RPBE predicts that Sc₂AlN₃ in C2/m, monoclinic (C2/m ordering, 39% unlike pairs) (remark: doubtful: it includes the strain energy of another functional's geometry) has an E_f of -1.65 eV per atom.

PBE+D3(BJ) gives 1T-tin(IV) selenide ((0001) in-plane biaxial strain of +2.4%, no out-of-plane cell relaxation) a theoretical Eg^dir of 0.433 eV. When unstrained SnSe2 (CdI2 type, P-3m1) is measured, the smallest direct gap is 1.97 eV (single crystal, 77 K, allowed direct transitions, optical absorption edge).

DFT-LDA predicts that HfNbN2 in P3m1 (on the lattice of TiNbN2) has a DOS at the Fermi level of 0.719 states/eV per atom and a mean carrier speed at the Fermi energy of 2.970 10⁵ m/s.

DFT (PBEsol) predicts that BaSrGa₄Te₈ in C2, monoclinic (uniaxially strained by -0.75% along [001]) has a strain energy Es of 0.239 meV/atom and a uniaxial stress σ (positive in tension) of -0.265 GPa.

DFT-LDA gives TiMoSeS in P3m1, trigonal (uniaxially strained by -1.5% along [11-20]) an average DOS within approximately ±0.2 eV of the Fermi level of 0.650 states/eV per atom, a mean carrier speed at the Fermi energy of 3.963 10⁵ m/s, a strain energy Es of 2.122 meV/atom and a uniaxial stress σ (positive in tension) of -3.066 GPa.

rVV10 predicts that a sheet of In₃AlGa₂Se₆ (isotropic in-plane strain of +2.4%) (remark: doubtful) has an IP of 6.04 eV.

optB88-vdW gives Si₆C₅Ge in P3m1, trigonal an E_f of -0.06 eV per atom.

DFT-LDA gives zirconium orthosilicate (ZrSiO₄) in I4₁md, tetragonal a nearest-neighbor distance averaged over all atoms of 1.796 angstrom, a length of lattice vector a of 6.344 angstrom, a unit-cell edge length c of 6.016 angstrom and an average distance from the Zr site to its 6 nearest neighbors of 2.062 angstrom.

DFT (PBE) gives HfNiGe5 in P4/mmm a volume of 17.7 Å3/atom.

DFT (PBE) gives HfTa3Si4 in Pmm2 (at 2.5 GPa) an average DOS within approximately ±0.2 eV of the Fermi level of 0.443 states/eV per atom.

PBE+D3(BJ) predicts that GaVS₂Se₂ in P-6m2, hexagonal has a volume of 18.5 Å3/atom.

optB88-vdW predicts that Ga₂AlAsSb₂ in Imm2, orthorhombic (+1.5% shear deformation between [001] and [100]) has a strain energy Es of 0.759 meV/atom and a shear stress of 0.572 GPa.

DFT (PBEsol) predicts that LiLaBi₂ in P4/nmm, tetragonal (+1.5% strain along the [110] axis, no transverse cell relaxation) (remark: doubtful) has an average DOS within approximately ±0.2 eV of the Fermi level of 0.321 states/eV per atom and a strain energy Es of 1.340 meV/atom.

HSE06 hybrid DFT predicts that CuGaCl₄ in Cmmm, orthorhombic (pressurized to 6 GPa) has a theoretical energy band gap of 1.81 eV.

DFT (PBEsol) gives RuRhAl2 in P2/m an E_f of -0.90 eV per atom.

HSE06@PBE gives alpha-germanium monoselenide in Pnma, orthorhombic a theoretical Eg^dir of 1.420 eV. As measured, it has a smallest direct gap of 1.15 eV (single crystal, room-temperature absorption).

r2SCAN meta-GGA gives Ga₄As₃Bi in Pmm2, orthorhombic a crystal density of 5.957 g/cc, a nearest-neighbor distance averaged over all atoms of 2.493 angstrom, a length of lattice vector a of 4.120 angstrom, a cell parameter along the b axis of 8.258 angstrom, a unit-cell edge length c of 5.839 angstrom and an average distance from the Bi site to its 4 nearest neighbors of 2.677 angstrom.

PET-OMat-S (machine-learned potential) predicts that TaRuRhCo in Pmmm, orthorhombic (pressurized to 7.5 GPa) has a volume of 13.5 Å3/atom.

DFT (PBE) gives CuInSSe in R3m, rhombohedral (uniaxially strained by -0.5% along [11-20]) a unit-cell edge length c of 20.13 angstrom, a crystal density of 5.122 g/cc, a nearest-neighbor distance averaged over all atoms of 2.442 angstrom, a min. Se–1NN distance of 2.661 angstrom, a longest Se bond length in the first coordination shell of 2.674 angstrom and an avg. transverse strain εT of 0.157 %.

mBJ predicts that Mg₃ZnTe₄ in Cmmm, orthorhombic has a theoretical Eg^dir of 0.958 eV.

PBE0@PBE gives W₄S₅Se₃ in P3m1, trigonal (-1% (0001) biaxial strain) a theoretical energy band gap of 1.86 eV.

SevenNet-0 (machine-learned potential) gives TiGe in I-4m2, tetragonal a volume of 17.0 Å3/atom.

SevenNet-0 (machine-learned potential) gives Sn3GeO8 in Pmmm a ΔE relative to the Immm configuration of 13.75 meV/atom.

DFT (PBE) gives MgCo₄Ni₂Si₆ in Cmmm, orthorhombic a length of lattice vector a of 4.930 angstrom, a cell parameter along the b axis of 8.383 angstrom and a unit-cell edge length c of 7.558 angstrom.